DFT results

PaPtP (P63/mmc)
functional: PBEsol
formation energy: -1.2 eV/atom

LiO$_{3}$Sb (R3c)
functional: a calculation of effective masses (r2SCAN on HSE06's structure, without spin-orbit coupling)
hole mass in the lightest direction: 2.49 mₑ
hole mass in the heaviest direction: 3.15 mₑ
holes' distance to the next band at their edge: 0.17 eV
electrons' least distance to the next band, among the states near their edge: 4.78 eV
holes' least distance to the next band, among the states near their edge: 0.00 eV

CuAl2SbTe2 (I-4m2), temperature: 300
functional: Boltzmann equation in PET-MAD (on a structure that the potential relaxed and DFT didn't)
mean lattice thermal conductivity at 300 K by the Boltzmann equation in a learned potential: 14.60 W/(m K)
lattice thermal conductivity in its best direction at 300 K by the Boltzmann equation in a learned potential: 16.20 W/(m K)
lattice thermal conductivity in its worst direction at 300 K by the Boltzmann equation in a learned potential: 11.2 W/(m K)
ratio of the best direction's lattice thermal conductivity to the worst's at 300 K by the Boltzmann equation in a learned potential: 1.45
mean lattice thermal conductivity with one isotope of each element at 300 K by the Boltzmann equation in a learned potential: 15.00 W/(m K)
mean width of the phonons, as a share of their frequency, at 300 K by the Boltzmann equation in a learned potential: 1.0 %

CsMo$_{3}$S$_{3}$ (P6$_{3}$/m), wavelength: 633, thickness: 10
functional: PBE, from the optical spectrum
plasma energy of the free electrons: 1.67 eV

Cd$_{2}$MgMoO$_{6}$ (R3)
functional: r2SCAN with spin-orbit coupling
Rashba coefficient of the conduction edge in r2SCAN: 0.07 eV Å
share of the conduction edge's spins on one axis in r2SCAN: 87 %
overall share of the conduction edge's spins on one axis in r2SCAN: 36 %
valley splitting of the valence edge in r2SCAN: 0.000 meV

CoF$_{5}$Li$_{3}$ (P3)
functional: r2SCAN+U
remark: the magnetic order is undecided
largest atomic moment: 2.64 μB
magnetisation: 0.14 T
lead of parallel spins over the best other order: -11 meV per magnetic atom

B$_{2}$BaO$_{6}$Ti (Cm)
functional: r²SCAN
formation energy: -3.0 eV/atom

Li$_{2}$NaNbSe$_{4}$ (I-42m)
functional: r2SCAN+rVV10, at 0 K, by one route
spontaneous polarisation: 0.0 μC/cm²

Cs$_{2}$O$_{7}$Tl$_{2}$V$_{2}$ (P-3m1)
functional: r2SCAN, averaged at 300 K
mean hole mass: 0.74 mₑ

O$_{2}$Pt (Pbcn), temperature: 300
functional: Boltzmann equation in PET-MAD, on a structure that the potential relaxed and DFT didn't
share of the lattice thermal conductivity that is tunnelling between modes at 300 K by the Boltzmann equation in a learned potential: 0.0 %
share of the heat-carrying phonons' scattering that is by four-phonon collisions at 300 K by the Boltzmann equation in a learned potential: 2 %
free path beyond which half of the heat is carried at 300 K by the Boltzmann equation in a learned potential: 120.2 nm

BiLuO$_{3}$ (R3c)
functional: r2SCAN+D4
density: 9.55 g/cm³
energy above competing phases: 43 meV/atom

C$_{2}$CaN$_{2}$S$_{2}$ (C2/c)
functional: HSE06
calculated least direct gap: 4.73 eV

PPdTi (Pnma)
functional: r²SCAN
formation energy: -1.0 eV/atom

BrCd$_{2}$Cl$_{4}$Li (Cm)
functional: r2SCAN+D4
lowest optical vibration at Γ: 46 cm⁻¹
highest vibration at Γ, with the longitudinal shift: 311 cm⁻¹
least principal static permittivity: 6.31

hexagonal B$_{2}$Nb
functional: PBEsol, quasi-harmonic to first order
mean linear thermal expansion from 300 to 1000 K by PBEsol: 7.4 10⁻⁶/K
mean linear thermal expansion at 300 K by PBEsol: 5.7 10⁻⁶/K
mean Grüneisen parameter at 300 K by PBEsol: 1.68
experimental value: linear thermal expansion coefficient 8.2 10⁻⁶/K

Na$_{2}$Nb$_{3}$O$_{9}$Rb (Amm2)
functional: r2SCAN+rVV10
volume: 13 Å³/atom

F$_{2}$NbO$_{3}$Sc (Pc)
functional: HSE06
calculated band gap: 4.4 eV

F$_{3}$MnNa (R3c)
functional: r2SCAN+U
volume: 13 Å³/atom
experimental value: F3MnNa (Pnma): volume 12.76 Å³/atom (diffraction)

ClLaO$_{3}$ (Pcca)
functional: r2SCAN+rVV10
formation energy: -2.0 eV/atom

CaIn$_{3}$P$_{3}$ (P3m1)
functional: r²SCAN
shear modulus: 37 GPa
Young's modulus: 93 GPa

GeS$_{2}$Sn (Pmc2$_{1}$)
functional: HSE06
calculated band gap: 1.4 eV

B$_{4}$ScTh (P6/mmm)
functional: r²SCAN
phonon-limited resistivity at 300 K: 14 μΩ cm

AsKTe$_{2}$ (R-3m)
functional: r2SCAN+rVV10
lowest optical vibration at Γ: 64 cm⁻¹
highest vibration at Γ, with the longitudinal shift: 194 cm⁻¹

Cs$_{2}$PdSe$_{2}$ (Cmc2$_{1}$)
functional: r2SCAN+rVV10
volume: 33 Å³/atom

SeZr$_{2}$ (P6$_{3}$/mmc)
functional: r2SCAN+D4
net magnetic moment: 0.0 μB/atom

Bi$_{2}$ClISr$_{2}$ (P4/nmm)
functional: rev-vdW-DF2
density: 6.13 g/cm³
states at Fermi level: 0.34 per eV per atom

rock salt PSn
functional: PBEsol
net magnetic moment: 0.0 μB/atom

Ba(ClO$_{3}$)$_{2}$·H$_{2}$O (C2/c)
functional: r²SCAN
volume: 14 Å³/atom
experimental value: volume 13.68 Å³/atom (diffraction)

CaMg$_{2}$N$_{2}$ (P-3m1)
functional: r²SCAN
static dielectric constant: 16

Cl$_{4}$GeSi (Amm2)
functional: HSE06
calculated least direct gap: 2.87 eV

Mg2PdGa (Fm-3m)
functional: PBEsol
volume: 17 Å³/atom

CuLiO$_{2}$ (C2/m)
functional: r2SCAN+rVV10
lowest optical vibration at Γ: 160 cm⁻¹
highest vibration at Γ, with the longitudinal shift: 730 cm⁻¹